| compound | symmetry | system | method | remark | result | experiment |
|---|---|---|---|---|---|---|
| MgCuSe₂(100) surface | Pmn2₁, No. 31 | 8.0 Å film | GGA-PBEsol | - | surface energy σ 0.37 J/m2 | - |
| MgP₂SnS₆ | C2, No. 5 | 2D form, 1 layer | r2SCAN+rVV10 | - | EA 3.71 eV | - |
| Heusler Co₂MnSi(110) surface | Fm3̄m, No. 225 | 5.9 Å film | DFT-LDA | - | D(E) averaged from about 0.2 eV below to about 0.2 eV above EF 0.856 states/eV per atom; DOS spin polarization near EF 9.45 %; maximum site-projected spin moment 3.671 Bohr magnetons | - |
| monoclinic ZrO2 | P21/c | (010) surface, 7.8 Å film | rigid-ion Morse (force field) | - | surface energy σ 3.82 J/m2 | ZrO2 (monoclinic, P21/c): mean surface energy 2.9 J/m² (surface enthalpy, hydrated surface, averaged over facets, calorimetry on nanoparticles) |
| cubic TiC(001) surface | - | 17.2 Å film | GGA-PBEsol | - | vacuum work function 4.57 eV | work function 3.8 eV ((001) face, experiment quoted from Oshima et al.) |
| FeCo2 | P-6m2 | (11-20) surface, 4.9 Å film | GGA-PBEsol | - | vacuum work function 4.39 eV | - |
| ScGe2SbTe5 | P3m1 | neutral Sc vacancy, 36-atom cell, from the pure elements | DFT-LDA | - | defect formation enthalpy ΔHf 4.36 eV | - |
| Li₅NCl₂ | R3̄m, No. 166 | O substitutional on N (O_N), 1 in 4 | SCAN | doubtful | total magnetization of the cell 0.482 Bohr magnetons; maximum site-projected spin moment 0.010 Bohr magnetons | - |
| HfSnO4 | I41/amd | - | GGA-PBEsol | - | static dielectric constant κ 26.8 | - |
| NbC | P6₃/mmc, No. 194 | - | r²SCAN | - | D(E) averaged from about 0.2 eV below to about 0.2 eV above EF 0.415 states/eV per atom | - |
| GeGa₂Te₄ | R3m, No. 160 | 2D form, 2 layers | rev-vdW-DF2 | doubtful | cleavage energy Ecl 0.34 J/m2 | - |
| BaSrHfTiO₆ | Pmm2, No. 25 | - | MACE-MPA-0 (machine-learned potential) | - | formation energy per atom -3.39 eV atom⁻¹ | - |
| SnSi₃O₈ | C2/m, No. 12 | neutral Si vacancy defect (Vac_Si) (site 2 of 2), 48-atom cell, from the pure elements | MACE-MPA-0 (machine-learned potential) | - | defect formation enthalpy ΔHf 11.89 eV | - |
| AgBiS₂ | R3̄m, No. 166 | - | GGA-PBE | - | theoretical minimum vertical band gap 1.184 eV | - |
| TiMo₂TaS₈ | Pmm2, No. 25 | As substitutional on S (As_S) (next to 1 Mo and 2 Ti), 1 in 32 | r2SCAN+D3(BJ) | - | energy of substitution 2.20 eV | - |
| Mg₆As₂BiSb | C2, No. 5 | neutral Sb antisite on the As site (Sb_As) (site 1 of 2), 30-atom cell, from the pure elements | r²SCAN | doubtful: it includes the strain energy of another functional's geometry | defect formation enthalpy ΔHf 0.64 eV | - |